DFT results

Compound, Symmetry, Theory, Remark, Result, experiment
FeSi-type osmium monosilicide, P2₁3, GGA-PBEsol, -, Poisson's ratio from the Hill-averaged bulk and shear moduli 0.339, -
Rh3Cu, P-6m2, PET-OMAD-S (machine-learned potential), without LO-TO splitting, top zone-centre optical mode 253 cm^-1, -
trinickel phosphide, P6₃22, DFT-LDA, doubtful: it includes the strain energy of another functional's geometry, formation enthalpy -0.15 eV per atom, "Ni3P (Fe3P type, I-4): formation enthalpy = -202.5 kJ/mol (from red phosphorus)"
potassium chloride, -, GW (G0W0 from PBE), -, calculated minimum vertical band gap 8.054 eV, optical gap = 7.8 eV (lowest absorption peak)